Calculated properties

compound & space group & system & method & remark & result & experiment \\
\hline
baddeleyite-type TiO2 & P21/c & - & PBE & - & calculated smallest valence-to-conduction band gap at the same k-point 2.255 eV & TiO2 (anatase, I41/amd): smallest direct gap 3.98 eV (experiment quoted from earlier work) \\
cubic NiSi2 (nickel disilicide) & Fm-3m, cubic & (111) facet, 15.6 Å thick & LDA & - & density of states N(E) averaged over approximately E_F ± 0.2 eV 0.328 states/eV per atom & - \\
InGaN2 & P3m1 & (11-20) surface, 10.1 Å film & PBE & - & conduction band minimum below the vacuum level 4.59 eV & - \\
tetragonal CuKMnS2 & I-4m2, tetragonal & - & MACE-MPA-0 (machine-learned potential) & - & average volume per atom 21.7 Å³/atom & - \\
tetragonal AlIn2N6Sc3 & P4mm, tetragonal & neutral In vacancy defect (site 2 of 2), supercell of 48 atoms & PBE & doubtful: the moment doesn't fit the electron count, so bands are partly filled on this k-mesh & M_tot per cell 1.11 μ_B; maximum local spin moment 0.111 μ_B & - \\
alpha-quartz germanium oxide(0001) & P3221, trigonal & 11.4 Å thick & HSE06@PBE & - & calculated band-gap energy 5.24 eV & bulk GeO2 (hexagonal, quartz type, P3121): band gap 6.6 eV \\
6R-CaSi2 & R-3m & As substituting for Si (site 2 of 2), 1 in 16 & r²SCAN+D3(BJ) & - & density of states N(E) averaged over approximately E_F ± 0.4 eV 0.238 states/eV per atom & - \\
monoclinic CrFe4 & C2/m, monoclinic & - & PBEsol & - & cell length a 11.54 Å; b-axis lattice constant 3.949 Å; unit-cell edge length c 2.413 Å; volumetric mass density 8.399 g/cm3; mean NN distance 2.413 Å; cell angle beta (conventional cell) 97.93 deg & - \\
CuAu-ordered GaSb0.5As0.5 & - & neutral Sb vacancy defect, 32-atom cell, μ_i = μ_i(pure element) & PET-OMAD-S (machine-learned potential) & - & E_form 2.15 eV & - \\
monoclinic ordered CoGe0.5Si0.5 & P21, monoclinic & - & PET-OMat-S (machine-learned potential) & - & formation enthalpy -0.38 eV per atom & - \\
Zn4SO3 & P-43m & - & LDA & doubtful: it includes the strain energy of another functional's geometry & excess enthalpy over a mechanical mixture of F-43m ZnO and F-43m ZnS 80.12 meV per atom & - \\
tetragonal Au4KSn2 & I4/mcm, tetragonal & neutral Sn vacancy defect, supercell of 28 atoms & PBE & - & average outward breathing displacement of the defect's nearest neighbours -0.049 Å; maximum host-atom displacement 0.256 Å & - \\
rhombohedral CGe7Si7Sn & R3m, rhombohedral & - & MACE-MPA-0 (machine-learned potential) & - & K_0 65 GPa & - \\
tetragonal ordered In0.25Ga0.25Al0.5N(100) & I-4, tetragonal & 6.8 Å thick & PBE & doubtful: it includes the strain energy of another functional's geometry & surface energy 2.46 J/m2 & - \\
monoclinic AsNb6P5 & C2, monoclinic & substitutional W impurity at the Nb site (site 4 of 4), site fraction 1/30 & PBE & - & ΔE_sub 1.08 eV & - \\
trigonal ordered Mg0.5Zn0.5O & P3m1, trigonal & neutral O vacancy defect (site 6 of 6), 36-atom cell, μ_i = μ_i(pure element) & MACE-MPA-0 (machine-learned potential) & - & E_form 4.21 eV & - \\
orthorhombic CrHfN3Ti(010) & Imm2, orthorhombic & 6.5 Å thick & HSE03 & doubtful & magnetic moment 0.44 Bohr magnetons per atom & - \\
B1 zirconium mononitride(110) & - & 4.8 Å thick & PBE & - & density of states N(E) averaged over approximately E_F ± 0.2 eV 0.593 states/eV per atom & - \\
rhombohedral CuCrS2 (copper chromium disulfide) & R3m, rhombohedral & (11-20) facet, 5.2 Å thick & vdW-DF2 & - & maximum local spin moment 3.242 μ_B & - \\
trigonal HfSTe & P3m1, trigonal & nanosheet, layer count 4 & PBE+D3(BJ) & - & density of states N(E) averaged over approximately E_F ± 0.2 eV 0.219 states/eV per atom & - \\
orthorhombic MgTa2O6 (magnesium tantalate) & Pmn21, orthorhombic & neutral Ta vacancy defect, 36-atom cell, μ_i = μ_i(pure element) & SevenNet-0 (machine-learned potential) & - & E_form 16.49 eV & - \\
trigonal ordered In0.75Ga0.25Te0.5Se0.5 & P3m1, trigonal & substitutional Ge impurity at the In site (next to 1 In and 3 Te), site fraction 1/12 & r²SCAN+D3(BJ) & - & cell length a 4.100 Å; unit-cell edge length c 17.12 Å; average distance from the dopant site to its 4 nearest neighbors 2.731 Å; atomic volume change ΔΩ/Ω_0 -0.632 % & - \\
hexagonal lithium phosphide(10-10) & P63/mmc, hexagonal & 10.9 Å thick & PBE & - & ionization potential (IP) 3.94 eV & - \\
tetragonal Cl6Cs2InLi & P4/mmm, tetragonal & - & PBEsol & - & average volume per atom 28.0 Å³/atom & Cl6Cs2InLi (R-3m): volume 28.02 Å³/atom (diffraction) \\